Calculated properties

Calculations on Ga₂LuLaO₆ (P4/mmm) with PBE yield a volume per atom of 12 Å³/atom.
With PBEsol, we obtain for Sn₂Ag₅Hf (Pmm2) ((100) biaxial strain, ε = +1%) a volume per atom of 19 Å³/atom.
Calculations on TaLi₅O₅ (C2/m) ([100] axis strained uniaxially by +0.8%) with PET-MAD-S 1.6 (machine-learned potential) yield a volume per atom of 10 Å³/atom.
With PBEsol, we obtain for cubic STO (Pm3̄m) a volume per atom of 12 Å³/atom. As measured, it has a volume of 11.85 Å³/atom (diffraction).
Calculations on BaS (barium sulfide) (P6₃/mmc) (hexagonal wurtzite as starting point) with vdW-DF-cx yield a volume per atom of 39 Å³/atom. As measured, BaS (Fm-3m) has a volume of 32.58 Å³/atom (diffraction).
With BLYP+D3, we obtain for Cd₅MgS₆ (P3m1) a volume per atom of 25 Å³/atom.
Calculations on Ni₂PdCoSi₈ (Cm) (pressurized to 6 GPa) with r2SCAN yield a volume per atom of 13 Å³/atom.
With GFN1-xTB (tight binding), we obtain for 2H-WSSe ((0001) biaxial strain, ε = -1%) (remark: doubtful: it relaxed to a cell whose proportions differ from the given one's by over 8%) a volume per atom of 17 Å³/atom.
Calculations on GaInSc₂O₆ (R3) with PBE yield a volume per atom of 12 Å³/atom.
Calculations on Ta₂EuO₆ (P4/mmm) ((001) biaxial strain, ε = -1.6%) with PET-OMat-S (machine-learned potential) yield a volume per atom of 14 Å³/atom. In the lab, unstrained Ta2EuO6 (Pmmm) shows a volume of 13.02 Å³/atom (diffraction).
With PET-OMat-S (machine-learned potential), we obtain for AlInB₂N₄ (Pm) ((010) biaxial strain, ε = +2%) a volume per atom of 11 Å³/atom.
Calculations on ReMo₃S₈ (Pmm2) with r²SCAN+rVV10 yield a volume per atom of 18 Å³/atom.